Calculated properties

[r2SCAN+SOC] (001)-oriented rock-salt TlBr surface [Fm3̄m], 10.2 Å film: ionization potential = 5.73 eV
[r2SCAN+rVV10] TaSnS2 [P63/mmc], (11-20) surface, 4.9 Å film (remark: doubtful: it includes the strain energy of another functional's geometry): surface energy = 1.30 J/m²
[PBEsol] (100)-oriented CoPdNiSi₆ surface [Imm2], 7.7 Å film (remark: doubtful): density of states within about 0.2 eV of the Fermi energy = 0.244 states/eV per atom
[PBE+D3(BJ)] CdTiCl6 [C2], sheet, 2 layers: electron affinity χ = 5.78 eV
[LDA] (110)-oriented zinc-blende SiC surface, 7.7 Å film, hydrogen-capped (remark: doubtful: it includes the strain energy of another functional's geometry): surface formation energy with respect to the bulk and H₂ molecules = -0.182 J/m²
[vdW-DF-cx] GaN, (101̄0)-oriented film, about 11 Å thick, with In for the outermost Ga: electron affinity χ = 4.30 eV
[rev-vdW-DF2] ordered W₀.₅Mo₀.₅S₀.₅Se₁.₅ [P3m1]: calculated max. energy gap near E_F = 0.854 eV, calculated highest occupied to lowest unoccupied eigenvalue gap = 0.854 eV
[r2SCAN] (112̄0)-oriented Al₂NP surface [P3m1], 10.5 Å film: ionization potential = 5.24 eV
[PBE+D3(BJ)] W₂MoS₃Se₃ [Cm], nanosheet, 2 layers (remark: doubtful): electron affinity χ = 4.02 eV
[PBEsol] ZrTi₂N₃ [I4/mmm], Zr-site Mo (Mo_{Zr}), 1 in 5: substitution energy = 2.71 eV
[PBE] Pt3Ni5Si4 [P3m1], Bi substituting for Si (next to 8 Ni and 3 Pt), 25% Bi: density of states within about 0.4 eV of the Fermi energy = 0.490 states/eV per atom
[PBE] ordered MnSi₀.₅Ge₀.₅ [P2₁]: calculated VBM–CBM gap = 0.00 eV
[PBEsol] marcasite-type RuAs2 [Pnnm], (100) surface, 8.1 Å film: average nearest-neighbour interatomic distance = 2.391 Å, extent of the slab's atomic coordinates along the surface normal = 7.302 Å, minimum nearest-neighbour distance = 2.365 Å
[PBEsol] ordered AgIn₀.₅Ga₀.₅Te₂ [I4̄]: ρ_calc = 6.021 g cm⁻³, average nearest-neighbour interatomic distance = 2.687 Å, unit cell dimension a = 6.347 Å, c-axis lattice parameter = 12.47 Å, avg. distance from In to its 4 NNs = 2.806 Å, avg. distance from Ga to its 4 NNs = 2.641 Å
[PBE] GaAl₅As₅P [Pm]: electron band mass = 0.32 m0
[PBE] rock-salt InN [Fm3̄m], N-site O (O_{N}), 12.5% O: density of states within about 0.4 eV of the Fermi energy = 0.085 states/eV per atom
[PBE+D3(BJ)] HfZrAs2Br2 [P2/m], sheet, 1 layer: cleavage energy E_cl = 0.45 J/m²
[PBE] PdNiGe2 [P21/m], (010) surface, 3.5 Å film: surface energy = 0.98 J/m²
[PET-OMat-S (machine-learned potential)] NiB [Pnma]: enthalpy of formation = -0.22 eV per atom [expt.: NiB (Cmcm): formation enthalpy -46 kJ/mol (quoted from thermochemical reference data)]
[PW91] TaCu [R3̄m], neutral H interstitial (Hᵢ), 32-atom cell: density of states within about 0.4 eV of the Fermi energy = 0.716 states/eV per atom
[r2SCAN] AlN, (101̄0)-oriented film, about 8 Å thick, with B for the outermost Al: ionization potential = 6.71 eV
[r2SCAN] YScCu2 [P4/mmm]: bulk modulus B = 83 GPa
[PBEsol] (100)-oriented FeB-type TiSi surface [Pnma], 9.7 Å film: work function = 3.03 eV
[TPSS] Ti₃PdSi₄ [Pm]: density of states within about 0.4 eV of the Fermi energy = 0.636 states/eV per atom
[PBEsol] CrB-type YGe [Cmcm], (010) surface, 5.4 Å film: calculated VBM–CBM gap = 0.00 eV [expt.: bulk YGe (Cmcm): band gap 0 eV (metallic, no gap)]
[mBJ] GeSiO4 [P-421m]: calculated max. energy gap near E_F = 4.265 eV, calculated highest occupied to lowest unoccupied eigenvalue gap = 4.265 eV
[PBE+D3(BJ)] ZrBr [R3̄m], nanosheet, 1 layer: cleavage energy E_cl = 0.35 J/m²
[PET-OMat-S (machine-learned potential)] ordered Ta₀.₅Nb₀.₅C [P6̄m2], Nb-site Mo (Mo_{Nb}), 1 in 8: substitution energy = 0.77 eV
[r2SCAN] (110)-oriented zircon-type LuVO₄ surface [I4₁/amd], 7.5 Å film: average nearest-neighbour interatomic distance = 1.793 Å, extent of the slab's atomic coordinates along the surface normal = 6.894 Å, minimum nearest-neighbour distance = 1.697 Å
[optB88-vdW] CaPbB₄C₄ [I422]: electron band mass = 0.30 m0
[PBE] (110)-oriented ordered Hf₀.₅Ti₀.₅GeSi surface [F222], 8.6 Å film: work function = 3.99 eV
[PBEsol] SnPb2Si3Ge6 [P31m]: atomic volume = 25.6 Å^3/atom